AuSc4Zn3 in #123 | DFT-HSE06 | volume 18.9 Å³ per atom
ordered Cs0.5K0.5InO in #8 | DFT-HSE06 | volume 26.2 Å³ per atom
Cl3SnTl in #148 | r2SCAN+rVV10 | elastic constant C44 2.64 GPa
ordered PbSe0.5Te0.5 in #166, +3% (0001) biaxial strain | CHGNet 0.3.0 (machine-learned potential) | lowest optical phonon at the zone centre (negative if imaginary) 13.98 cm⁻¹
AuCaSb in #186, -1.2% axial strain in the [1-100] direction | DFT-HSE06 | calculated band gap 0.00 eV
S3Se2TeZn6 in #156, +1.5% (0001) biaxial strain | DFT-HSE06 | calculated band gap 1.32 eV
Sn2Cd2SSe3 in R3m | HSEsol | calculated band gap 0.18 eV
Ba3S6Sc2 in #139 | DFT-PBEsol | formation energy -2.10 eV per atom
CaCdS4Zn2 in #38, -0.75% axial strain in the [100] direction | DFT-r2SCAN | static dielectric constant 8.5
AuInSn2 in #123 | PET-OMAD-S (machine-learned potential) | elastic constant C11 58.12 GPa | elastic constant C12 64.31 GPa | elastic constant C13 55.88 GPa | elastic constant C33 60.23 GPa | elastic constant C44 9.80 GPa
FeNi2ZnN in P4/mmm | DFT-HSE06 | formation energy -0.20 eV per atom
CsRhSe2 in #166 | DFT-PBEsol | hole mass (harmonic mean over directions) 0.859 m_e | shear modulus (Hill average) 31.42 GPa | Young's modulus (Hill average) 80.07 GPa | elastic constant C11 121.7 GPa | elastic constant C12 37.65 GPa
ordered Lu2Hf0.5Zr0.5N3 in #12 | DFT-PBEsol | formation energy -1.96 eV per atom
Au4La3LuO4 in #107 | DFT-HSE06 (remark: doubtful: the gap is so narrow that the bands may be crossed or inverted) | calculated band gap 0.02 eV
Fe3Ga in #71, -1% axial strain in the [010] direction | DFT-r2SCAN | lattice constant a 3.103 Å | lattice constant b 3.986 Å | lattice constant c 7.889 Å | density 8.075 g/cm³ | mean distance to the nearest neighbour 2.476 Å | shortest distance from Fe to its first shell of neighbours 2.460 Å
ordered ZnSe0.75Te0.25 in #8 | DFT-PBEsol | hole mass (harmonic mean over directions) 0.238 m_e | shear modulus (Hill average) 26.53 GPa | Young's modulus (Hill average) 69.34 GPa | highest zone-centre vibration of the computed cell 215.4 cm⁻¹ | Poisson's ratio (Hill average) 0.307 | longitudinal speed of sound in a polycrystal 4.169 km/s
Ta2VRu3Co3Pt3 in P-1 | DFT-PBEsol | bulk modulus 293 GPa
In2NOSc4Zr2 in #139 | DFT-HSE06 | density of states within about 0.2 eV of the Fermi level 0.565 states/eV per atom
ordered Mg2In0.5Ga0.5AsN4 in #6 | r2SCAN+D3(BJ)-ATM | mean electronic relative permittivity 4.847 | long-wavelength refractive index (mean over directions) 2.201
alpha-BeO, -1% axial strain in the [1-100] direction | DFT-r2SCAN | volume 6.8 Å³ per atom [experiment: unstrained BeO (P63mc): volume 6.90 Å³/atom (diffraction)]
In2IrLi in #225 | PET-OMAD-S (machine-learned potential) | shear modulus (Hill average) 37.86 GPa | Young's modulus (Hill average) 101.9 GPa | elastic constant C11 129.1 GPa | elastic constant C12 100.1 GPa | elastic constant C44 70.37 GPa | Poisson's ratio (Hill average) 0.345
MgNa2SiSe4 in I-42m | DFT (LDA) | calculated band gap 1.24 eV
α-Li2O, -3% (110) biaxial strain | rigid-ion Morse (force field) | volume 8.0 Å³ per atom [experiment: unstrained Li2O (Fm-3m): volume 8.22 Å³/atom (diffraction)]
Cd2O4Si in #122, in the Zn2SiO4 lattice | DFT-r2SCAN (remark: without LO-TO splitting) | highest zone-center phonon frequency 1033 cm⁻¹